DFT results

## K2GeAs2 in Ibam, No. 72
DFT-HSE06 results
theoretical min. direct gap: 1.70 eV

## SrAl2O(BO3)2 in R32, No. 155
DFT-HSE06 results
theoretical min. direct gap: 6.42 eV

## Cs3AuO in Pm-3m, No. 221
DFT-HSE06 results
theoretical min. direct gap: 0.85 eV

## spinel CdAl2Se4
DFT-HSE06 results
theoretical min. direct gap: 2.44 eV
experimental value: CdAl2Se4 (I-4): band gap = 3.08 eV (13 K, optical energy gap)

## CsYZnSe3 in Cmcm, No. 63
r2SCAN+rVV10 results
theoretical min. direct gap: 2.60 eV
experimental value: band gap = 2.41 eV ((010) face, optical)

## Cs2SiB4O9 in C2, No. 5
DFT-HSE06 results
theoretical min. direct gap: 6.43 eV

## Na2Ge3O7 in Cmc21, No. 36
DFT-HSE06 results
theoretical min. direct gap: 5.01 eV

## half-Heusler TaIrGe
DFT-PBE results
theoretical min. direct gap: 1.64 eV